Simulation summary

## SrGeO3 [Pm-3m]
r2SCANh results
calculated band-gap energy: 2.0 eV
lab value: band gap = 2.7 eV (cubic perovskite)

## Ta4AlC3 [P63/mmc, #194]
vdW-DF-cx results
remark: without LO-TO splitting
maximum zone-center phonon frequency (no LO-TO splitting): 688 1/cm
lab value: highest zone-centre phonon = 685 cm⁻¹ (α, highest Raman-active mode, E1g, Raman spectroscopy)

## ZrW2O8 [P213, #198]
BLYP results
unit-cell edge length a: 9.360 Å
lab value: a = 9.155 Å (302 K, diffraction)

## BaMn2P2 [I4/mmm]
revPBE+D3 results
compression modulus: 94 GPa

## thortveitite-type Mn2P2O7 [C2/m]
B3LYP results
mean atomic volume: 12 Å³/atom
lab value: volume = 11.45 Å³/atom (diffraction)

## K3Nb2AsSe11 [Cc, #9]
LAK results
calculated band-gap energy: 1.7 eV

## cubic BaF2 [Fm-3m]
PBEsol results
long-wavelength transverse optical (TO) phonon frequency: 180 1/cm
lab value: zone-centre TO phonon = 184 cm⁻¹ (fluorite, F1u mode, infrared)

## chalcopyrite ZnSnAs2 [I-42d, #122]
r²SCAN results
elastic modulus C33: 95.5 GPa
elastic modulus C44: 46.8 GPa
elastic modulus C66: 46.7 GPa

## rock-salt LiBr
B3LYP results
long-wavelength transverse optical (TO) phonon frequency: 91.5 1/cm
lab value: zone-centre TO phonon = 170.9 cm⁻¹ (300 K)

## NaCl-type GdAs
vdW-DF3-opt2 results
total magnetic moment per atom: 3.5 μ_B/atom

## LuCd4O(BO3)3 [Cm, #8]
SCAN results
calculated minimum direct band gap: 2.68 eV

## skutterudite CeFe4P12
AM05 results
unit-cell edge length a: 7.674 Å
lab value: a = 7.792 Å (filled skutterudite, X-ray diffraction)

## fluorite CeO2
r2SCAN+rVV10 results
highest phonon frequency as q → 0 including the nonanalytic term: 550 1/cm
zone-centre longitudinal optic mode frequency: 550 1/cm
lab value: zone-centre LO phonon = 585 cm⁻¹ (F1u mode)

## Sn4As3 [R-3m, #166]
PBE0 results
remark: without LO-TO splitting
maximum zone-center phonon frequency (no LO-TO splitting): 180 1/cm
lab value: Sn4As3 (R3m): highest zone-centre phonon = 178 cm⁻¹ (single crystal, polarized Raman)

## spessartine garnet Mn3Al2Si3O12
r2SCAN0 results
isotropic shear modulus: 102 GPa
tensile modulus (isotropic): 259 GPa
isotropic Poisson ratio ν: 0.272
elastic modulus C11: 329 GPa
elastic modulus C12: 120 GPa
elastic modulus C13: 120 GPa
lab value: shear modulus = 96.3 GPa (Brillouin scattering), Poisson's ratio = 0.274 (garnet, 298 K, Hill average from single-crystal constants, resonance), C11 = 310 GPa (295 K, Brillouin scattering), C12 = 113.5 GPa (spessartite, garnet, single crystal, 298 K, 95 mol% spessartite)

## La4FeSb2S10 [Pbcm, #57]
r²SCAN results
mean atomic volume: 23 Å³/atom
lab value: volume = 22.43 Å³/atom (293 K, diffraction)